Within HSE06@PBE, CaSr₂Bi₂ (P3̄m1) is found to have a calculated smallest direct gap of 0.647 eV.

Within DFT-PBEsol, ScAlN2 (R3m) (on the lattice of GaAlN2) is found to have a calculated smallest direct gap of 3.103 eV.

magnesite (MgCO₃) (R3̄c) was studied in DFT-PBEsol, where its calculated smallest direct gap equals 5.579 eV.

As measured, unstrained SiO2 (P42/mnm) has an optical gap of 8.75 eV (single crystal, 290 K, optical absorption threshold). stishovite (SiO₂) (P4₂/mnm) (+2% [110] uniaxial strain) was studied in HSE06@PBE, where its calculated smallest direct gap equals 7.337 eV.